formula; symmetry; system; measured; theory; remark; result
C2N2Nb3Zr; P4/mmm, No. 123; -; -; GGA-PBEsol; -; "elastic stiffness c33 614.6 GPa; elastic stiffness c44 144.4 GPa; ν_H 0.247; v_L (polycrystal) 8.371 km/s; S-wave velocity of the polycrystalline material 4.855 km/s; elastic-constant Debye temperature T_D 719.4 K"
intermetallic Y3Co2Al9; C2/m, No. 12; neutral Co-on-Y antisite (Co_Y) (17-fold site), 28-atom supercell, referenced to the pure elements; -; TM; doubtful: it includes the strain energy of another functional's geometry; E_f 3.37 eV
ordered Mg0.75Zn0.25O; Cmmm, No. 65; -; -; GGA-PBEsol; -; ΔH_f -2.47 eV per atom
MgMnIn4S8; R3m; Sn substituting for In (4-fold site), 1 in 8; -; GGA-PBEsol; not the ground state; "DOS within ~0.4 eV of E_F 0.145 states/eV per atom; degree of spin polarisation around E_F 22.24 %; total spin magnetic moment of the cell 8.922 μB; maximum local spin moment 4.246 μB"
MoAs; P-6m2; (11-20) surface, 10.0 Å film; -; HSE06 hybrid DFT; doubtful: it includes the strain energy of another functional's geometry; surface energy 2.20 J m-2
ordered AuBr0.5I0.5; -; 2D slab; -; r2SCAN meta-GGA; doubtful; IP 5.04 eV
rubidium mercury indium telluride (RbHg2InTe4); I222, No. 23; -; -; PET-MAD-S 1.6 (machine-learned potential); without LO-TO splitting; highest-frequency Γ mode without LO–TO splitting 196 cm⁻¹
alpha-molybdic oxide; Pnma, No. 62; -; band gap = 2.9 eV; LDA+U; -; "calculated largest energy gap near the Fermi level 1.926 eV; calculated electronic gap between occupied and empty levels 1.926 eV"
pyrochlore gadolinium stannate; -; Si replacing O (Si_O) (next to 4 Gd), 1/28 substitution; undoped Gd2Sn2O7 (Fd-3m): band gap = 4.9 eV (experimental value quoted from Pei et al.); HSE06 hybrid DFT; -; "calculated largest energy gap near the Fermi level 1.259 eV; calculated electronic gap between occupied and empty levels 1.230 eV; total spin magnetic moment of the cell 58 μB; maximum local spin moment 6.952 μB"
Ba2Pd3AuIn4; C222; -; -; rev-vdW-DF2; -; DOS within ~0.4 eV of E_F 0.571 states/eV per atom
magnesium cadmium zinc sulfide (Mg2Cd2ZnS5); Cm, No. 8; Ag replacing Zn (Ag_Zn), 1/5 substitution; -; GGA-PBEsol; -; substitutional energy 2.38 eV
rhombohedral AlBiO3; -; Rh replacing Bi (Rh_Bi), 1/8 substitution; -; RS-DDH; -; "calculated largest energy gap near the Fermi level 3.486 eV; calculated electronic gap between occupied and empty levels 3.486 eV"